Calculated properties

HfSiO (P4/nmm), N substituting for O, 1 in 8 | DFT-LDA | density of states within about 0.4 eV of the Fermi level: 0.151 states/eV per atom
monoclinic MnRh<sub>2</sub>Pd<sub>2</sub>In intermetallic (Pm, monoclinic) | r2SCAN meta-GGA | density of states within about 0.4 eV of the Fermi level: 0.757 states/eV per atom | spin polarisation near the Fermi level: 23.97 % | largest spin moment on one atom: 3.911 μB
rhombohedral scandium aluminum oxide (ScAlO<sub>3</sub>) (R3c, rhombohedral) | rigid-ion Morse (force field) | lowest optical phonon at the zone centre (negative if imaginary): 216.1 cm⁻¹
monoclinic Fe<sub>2</sub>Co<sub>5</sub> intermetallic (C2/m, monoclinic) | MACE-MPA-0 (machine-learned potential) | bulk modulus: 157 GPa
orthorhombic ordered HfSi<sub>0.5</sub>Ge<sub>0.5</sub>O<sub>4</sub> (Immm, orthorhombic) | DFT (PBE) | volume: 11 Å³ per atom
trigonal Cd<sub>2</sub>AsI (P3m1, trigonal), two-dimensional (2D) nanosheet, 1 layer | PBE+D3(BJ) | mean distance to the nearest neighbour: 2.690 Å | height between the outermost atoms: 4.125 Å | lattice constant a: 4.499 Å
ThPd (Pnma) | PET-MAD-S 1.6 (machine-learned potential) | formation energy: -0.8 eV per atom
tin oxide (SnO), two-dimensional (2D) nanosheet | HSE06 hybrid DFT | electron affinity: 2.1 eV
tetragonal sodium lanthanum oxide (NaLaO<sub>2</sub>) (I4<sub>1</sub>/amd, tetragonal), (110) slab, 8.5 Å film | DFT (PBE) | ionization energy: 3.4 eV
Al4Ga2Se5S, sheet | DFT (PBEsol) | ionization energy: 6.0 eV
CoCu4 (C2/m), (100) surface, 3.7 Å film | DFT (PBEsol) | surface energy: 2.0 J/m²
MgF2 (Pa-3) | DFT (PBEsol) | calculated smallest direct gap: 6.527 eV; vs measured: MgF2 (P42/mnm): band gap = 12.4 eV (reflectance)
Au, (111) slab, 9.5 Å film | DFT (PBE) | density of states within about 0.2 eV of the Fermi level: 0.305 states/eV per atom
α-Ta<sub>2</sub>C (P-3m1, trigonal), (10-10) slab, 8.0 Å film | DFT (PBEsol) | mean distance to the nearest neighbour: 2.135 Å | distance between the film's outermost nuclei: 6.696 Å | shortest distance between two atoms: 2.089 Å
hexagonal AlBNP (P-6m2, hexagonal) | HSE03 | calculated widest gap near the Fermi level: 1.075 eV | calculated gap between filled and empty levels: 1.075 eV
TiSnSi2O8 (P3m1) | DFT (PBEsol) | volume: 21 Å³ per atom
In2AlP2As (Imm2), (010) surface, 12.4 Å film | r2SCAN meta-GGA | electron affinity: 3.8 eV
Sc2InAl2N5 (R-3m), neutral Al vacancy, 40-atom cell | DFT (PBE) (remark: doubtful: the moment doesn't fit the electron count, so bands are partly filled on this k-mesh) | calculated widest gap near the Fermi level: 1.497 eV | calculated gap between filled and empty levels: 0.000 eV
Fe4Cu2PtNi (Amm2) | r2SCAN meta-GGA | density: 10.27 g/cm³ | mean distance to the nearest neighbour: 2.515 Å | lattice constant a: 4.209 Å | lattice constant b: 5.064 Å | lattice constant c: 9.167 Å | mean distance from Fe to its 12 nearest neighbours: 2.584 Å
monoclinic HfZrGeTiO<sub>8</sub> (P2, monoclinic) | MACE-MPA-0 (machine-learned potential) | formation energy: -3.0 eV per atom
rhombohedral ordered ScGa<sub>0.5</sub>Al<sub>0.5</sub>O<sub>3</sub> (R3, rhombohedral), Hf substitutional on Sc (HfSc) (site 1 of 2), 1 in 8 | AM05 (remark: doubtful) | net spin moment of the cell: 0.347 μB | largest spin moment on one atom: 0.037 μB
α-cristobalite SiO2 (P41212) | DFT (PBEsol) | electron effective mass: 0.54 electron masses; vs measured: SiO2 (amorphous): electron mass = 0.5 m_e (film, tunnelling effective mass, thermally grown thin oxide, Fowler-Nordheim tunnelling)
WSSe (Imm2), sheet, 2 layers | PET-MAD-S 1.6+D3(BJ) (machine-learned potential) | cleavage energy: 0.5 J/m²
tetragonal AgI, two-dimensional (2D) nanosheet, 2 layers | PBE+D3(BJ) (remark: doubtful) | height between the outermost atoms: 10.27 Å
monoclinic GeC<sub>3</sub>O<sub>8</sub> (C2, monoclinic), Al substitutional on C (AlC) (site 2 of 2), 1 in 6 | DFT (PBEsol) | substitution energy: -4.6 eV
FeB-type TiSi | r2SCAN meta-GGA | density of states within about 0.2 eV of the Fermi level: 0.275 states/eV per atom
monoclinic ordered W<sub>0.75</sub>Mo<sub>0.25</sub>SO (Cm, monoclinic) | DFT-LDA | hole mass (harmonic mean over directions): 0.515 m_e
rhombohedral InGaC<sub>3</sub>N<sub>6</sub> (R3c, rhombohedral) | PET-MAD-S 1.6 (machine-learned potential) | formation energy: -0.1 eV per atom
monoclinic ordered Sn<sub>0.1</sub>Si<sub>0.9</sub> (Cm, monoclinic) | DFT (PBEsol) | calculated band gap: 0.0 eV
trigonal ordered MgS<sub>0.5</sub>Te<sub>0.5</sub> (P3m1, trigonal) | DFT-LDA | lattice constant a: 4.240 Å | lattice constant c: 6.880 Å
monoclinic AlBN<sub>2</sub> (Pm, monoclinic) | DFT (PBEsol) | lattice constant a: 3.128 Å | lattice constant b: 2.783 Å | lattice constant c: 4.418 Å
Cr4MnVO8 (F-43m) | PET-OMat-S (machine-learned potential) (remark: not the ground state) | transverse speed of sound in a polycrystal: 3.683 km/s | elastic Debye temperature: 546.7 K